DFT results

PET-MAD-S 1.6 (machine-learned potential) run on GaGeTi4 (space group P-6m2) finished: mean atomic volume = 15.8 Å^3/atom
GGA-PBEsol run on CN2Ta2W (space group Pm) finished: polycrystalline longitudinal elastic wave velocity vl = 6.298 km/s, speed of sound (shear waves, polycrystal) = 3.560 km/s, ΘD (elastic) = 527.7 K
GGA-PBEsol run on AlGa3In3P7 (space group R3m) finished: directional harmonic mean hole mass ⟨1/mh*⟩⁻¹ = 0.198 m0, isotropic shear modulus μ (Hill approximation) = 40.64 GPa, Hill-averaged Young's modulus = 103.4 GPa, single-crystal elastic constant C11 = 135.1 GPa, single-crystal elastic constant C12 = 47.15 GPa
GGA-PBEsol run on pyrite-type N2Si, under biaxial strain of -2.4% in the (001) plane finished: strain energy = 23.73 meV atom⁻¹, mean in-plane stress (negative in compression) = -22.91 GPa
GGA-PBEsol run on GaPO4 (space group I-4) finished: mean atomic volume = 15.0 Å^3/atom; vs measured: GaPO4 (P3121): volume = 12.74 Å³/atom (293 K, diffraction)
HSE run on BeZnS2 (space group Pmc21) finished: mean atomic volume = 17.0 Å^3/atom
GGA-PBEsol run on Si2Ta2TiZr (space group I4mm) finished: single-crystal elastic constant C33 = 341.3 GPa, single-crystal elastic constant C44 = 74.91 GPa, Poisson's ratio from the Hill-averaged bulk and shear moduli = 0.350
WC run on NO3Y4 (space group Pm-3m) finished: density of states N(E) averaged over approximately EF ± 0.2 eV = 0.286 states/eV per atom
HSE run on Cr2Mo6Sc3Zr (space group R3m) finished: mean atomic volume = 17.1 Å^3/atom
HISS run on Al4N3P (space group Pm-3m) finished: directional harmonic mean hole mass ⟨1/mh*⟩⁻¹ = 0.428 m0, isotropic shear modulus μ (Hill approximation) = 176.6 GPa, Hill-averaged Young's modulus = 416.4 GPa, largest normal-mode wavenumber at the simulation cell's Brillouin-zone center = 734.1 cm^-1, Poisson's ratio from the Hill-averaged bulk and shear moduli = 0.179, polycrystalline longitudinal elastic wave velocity vl = 11.05 km/s
GGA-PBEsol run on Ag3FTe (space group R3) finished: minimum optical phonon frequency ω_min at the Γ point (imaginary modes negative) = 60.95 cm^-1
r²SCAN run on BaSrLi4 (space group Immm) finished: minimum optical phonon frequency ω_min at the Γ point (imaginary modes negative) = -60.03 cm^-1